{"formula": "Zn2Sn2AsP3", "sg": "C2", "xc": "r2SCAN+rVV10", "shear modulus μ [GPa]": 41, "Young modulus [GPa]": 105}
{"formula": "Gd2Co7B3", "sg": "P6/mmm", "case": "(10-11)-oriented surface", "xc": "r2SCAN", "γ_surf [J/m²]": 2.36}
{"formula": "Cs12Hg12InSb11Se36", "sg": "Cm", "xc": "HSEsol", "theoretical fundamental gap including spin–orbit effects [eV]": 1.63, "mass per unit volume [g/cm³]": 6.04, "energy relative to competing phases [meV atom⁻¹]": 40}
{"formula": "CaMg3Cr8F48", "sg": "P-1", "xc": "r2SCAN+U+rVV10", "shear modulus μ [GPa]": 16, "Young modulus [GPa]": 39}
{"formula": "Hf3C2Sb", "sg": "P63/mmc", "case": "(0001)-oriented surface", "xc": "r2SCAN", "r²SCAN ΔE_ads(F) [eV]": -3.259}
{"formula": "GaNb3O9", "sg": "Pmc21", "xc": "r2SCAN", "mass per unit volume [g/cm³]": 5.21, "energy relative to competing phases [meV atom⁻¹]": 90, "cohesive energy per atom [eV per atom]": 6.32}
{"formula": "C40 TaGe2", "case": "(0001)-oriented surface", "xc": "PBEsol", "E_vac − EF [eV]": 4.43}
{"formula": "MgZn4O5", "sg": "P3m1", "xc": "r2SCAN+rVV10", "remark": "or more", "largest principal effective mass of holes [mₑ]": 50}
{"formula": "KBa2As5", "sg": "Cmc21", "xc": "r2SCAN+rVV10", "mass per unit volume [g/cm³]": 4.78, "energy relative to competing phases [meV atom⁻¹]": -9, "cohesive energy per atom [eV per atom]": 3.49}
{"formula": "Rb2HgSnTe4", "sg": "I-42m", "xc": "r2SCAN+rVV10", "mean atomic volume [A^3/atom]": 35.8, "experiment": "volume 35.31 Å³/atom (100 K, diffraction)"}
{"formula": "Ba2V2O7", "sg": "P-1", "case": "(010)-oriented surface", "xc": "the study of adsorption in HSE06 (starting from r2SCAN's structures)", "ΔE_ads(H2O) at the HSE06 level [eV]": -0.80, "ΔE_ads(NH3) at the HSE06 level [eV]": -0.63, "HSE06-calculated ΔΔE_ads(H2O − NH3) [eV]": -0.17}
{"formula": "SrYO", "sg": "C2/m", "xc": "r2SCAN+rVV10", "formation energy per atom [eV per atom]": -2.10}
{"formula": "Nb3B2", "sg": "P4/mbm", "xc": "r2SCAN", "formation energy per atom [eV per atom]": -0.71}
{"formula": "Ta3W5", "sg": "Im-3m", "case": "S in an interstitial position", "xc": "r2SCAN", "single-atom sulfur binding energy in the host [eV]": -2.77, "relaxation volume Ω_rel of an interstitial sulfur atom [Å^3]": 19.5, "ΔM_tot of the cell on adding one S atom [μB]": 0.00}
{"formula": "CuMnGaS3", "sg": "C2221", "case": "(101)-oriented surface, against: InP", "xc": "band alignment (HSE06, as a correction to r2SCAN+rVV10)", "ΔEc relative to InP (HSE06, most stable surface) [eV]": 0.51, "hole barrier height Φh from InP (HSE06, most stable facet) [eV]": 0.70, "minimum band offset relative to InP (HSE06) [eV]": 0.51}
{"formula": "Li3URh4", "sg": "P4/mmm", "xc": "r2SCAN", "mass per unit volume [g/cm³]": 9.90, "energy relative to competing phases [meV atom⁻¹]": 28, "cohesive energy per atom [eV per atom]": 4.41, "density of states at the Fermi energy [per eV per atom]": 0.45}